| Formula | Symmetry | Case | Functional | Remark | Result | experiment |
|---|---|---|---|---|---|---|
| KLiBaGeO4 | I-4 | - | r2SCAN, for its lowest face | - | surface energy γ 0.44 J/m2; ionisation potential (IP) of the facet 4.48 eV | - |
| WReBe3Si | P63mc | (0001) surface | DFT (r2SCAN) | - | surface energy per unit area 1.8 J/m2 | - |
| PtGeSe | P213 | - | DFT (r2SCAN) | - | V/N 19 Å³/atom | PtGeSe (Pca21): volume 18.24 Å³/atom (diffraction) |
| hexagonal Al7Th6CsSi11 | P-6m2, hexagonal | - | DFT (r2SCAN) | - | shear modulus 43 GPa; Young's modulus of elasticity 110 GPa | - |
| orthorhombic PtSO4 | Pccm, orthorhombic | - | DFT (r2SCAN) | - | V/N 13 Å³/atom | - |
| trigonal AuRuCo(0001) slab | P3m1, trigonal | - | DFT (r2SCAN) | on the second side of (0001), next to Au | kinetic barrier to dissociative adsorption of H2O gas with the r2SCAN meta-GGA 1.92 eV; H2O dissociation barrier relative to the adsorbed molecule at the r2SCAN level 2.16 eV; energy of the H2O dissociation transition state with the r2SCAN functional 1.92 eV; dissociative chemisorption energy of H2O with fragments on neighbouring sites at the r²SCAN level 1.73 eV | - |
| tetragonal SnIn2AcBa4O10 | P4/mmm, tetragonal | - | DFT (PBEsol) | - | magnetic moment per atom 0.0 μB per atom | - |
| tetragonal PaBO4 | I41/amd, tetragonal | - | hybrid DFT (HSE06) | - | calculated direct band gap 4.52 eV; ρ 7.83 g cm⁻³; energy above the convex hull of competing phases 12 meV per atom | - |
| orthorhombic ZrSc2N | Immm, orthorhombic | - | DFT (r2SCAN) | - | magnetic moment per atom 0.0 μB per atom | - |
| monoclinic Ga3NiCu4Te8 | P2, monoclinic | - | DFT (r2SCAN) | - | E_form -0.2 eV atom⁻¹ | - |
| Cu3Se2 | Imma | element: Cu, temperature: 600, vacancies: 0 | PET-OMat corrected by r2SCAN, by classical dynamics | from a line fitted to a curved Arrhenius plot, from simulated cells that differ widely | activation energy for Cu diffusion in the perfect crystal from MD with a DFT-corrected potential 0.41 eV | - |
| rhombohedral Zr5N6 | R-3m, rhombohedral | - | DFT (PBEsol) | - | V/N 13 Å³/atom | - |